## PdPb2 (I4/mcm), non-spin-polarized
r2SCAN meta-GGA results
volume: 24 Å³/atom
measured: PdPb2 (I4/mcm): volume 22.95 Å³/atom (diffraction)

## Ag2P3O9 (P63/mcm)
r2SCAN meta-GGA results
volume: 13 Å³/atom

## PuCo2Si2 (I4/mmm)
r2SCAN meta-GGA results
volume: 15 Å³/atom

## LiCrTiO4 (P4322)
r2SCAN+U results
volume: 10 Å³/atom

## LiUO2(BO3) (P21/c)
r2SCAN+rVV10 results
volume: 12 Å³/atom
measured: volume 12.58 Å³/atom (diffraction)

## Sc6C3Se2 (C2/m)
r2SCAN meta-GGA results
volume: 17 Å³/atom

## TiCrC2 (R-3m)
DFT (PBEsol) results
volume: 9 Å³/atom

## SrIr4Ge6 (I-42m)
r2SCAN meta-GGA results
volume: 18 Å³/atom

## Heusler CuAuZn2 (Fm-3m)
DFT (PBEsol) results
volume: 14 Å³/atom
measured: volume 14.26 Å³/atom (diffraction)

## Na2MnAs2 (Ibam)
r2SCAN meta-GGA results
volume: 24 Å³/atom

## GeSe2 (Fdd2)
HSE06+D3 results
volume: 28 Å³/atom

## Sr17CaCu18P18 (P-3m1)
HSE06 hybrid DFT results
volume: 21 Å³/atom